DFT results

With SevenNet-0 (machine-learned potential), we obtain for rutile MgF$_{2}$ (-1.5% [100] uniaxial strain) a mean atomic volume of 11.2 Å³/atom. When unstrained MgF2 (P42/mnm) is measured, the volume is 10.88 Å³/atom (diffraction).

Calculations on rhombohedral ordered Cd$_{0.5}$Zn$_{0.5}$S$_{0.5}$Se$_{0.5}$ (space group R3m) with Stillinger-Weber (force field) yield a mean atomic volume of 23.6 Å³/atom.

With DFT-PBEsol, we obtain for tetragonal ordered InP$_{0.4}$As$_{0.4}$Sb$_{0.2}$ (space group I-4m2) an a-axis lattice constant of 4.311 Å, a lattice parameter c of 30.40 Å, a ρ$_{calc}$ of 5.334 g cm⁻³ and a mean nearest-neighbour (NN) spacing of 2.615 Å.

Calculations on In3GaAlP5 (space group Imm2) (+5.4% shear strain between [100] and [010]) with SevenNet-0 (machine-learned potential) yield a total energy per atom referenced to zero strain of 5.350 meV atom⁻¹ and a shear stress of 1.324 GPa.

Calculations on rock-salt HfN (space group Fm-3m) with DFT-PBE yield a mean atomic volume of 11.7 Å³/atom. As measured, it has a volume of 11.53 Å³/atom (diffraction).

Calculations on trigonal Se with MACE-MPA-0 (machine-learned potential) (remark: doubtful: it includes the strain energy of another functional's geometry) yield a ΔE relative to P3121 of -0.15 meV atom⁻¹.

Calculations on trigonal ordered W$_{0.5}$Mo$_{0.5}$N (space group P3m1) (+0.75% [0001] uniaxial strain) with DFT-PBEsol (remark: without LO-TO splitting) yield a maximum zone-center phonon frequency (no LO-TO splitting) of 729 cm⁻¹.

With DFT-HSE06, we obtain for β-Sn$_{3}$N$_{4}$ (space group P6$_{3}$/m) a calculated energy gap of 1.37 eV. Experiment gives Sn3N4 (γ, spinel, Fd-3m) a band gap of 1.6 eV (direct, approximate).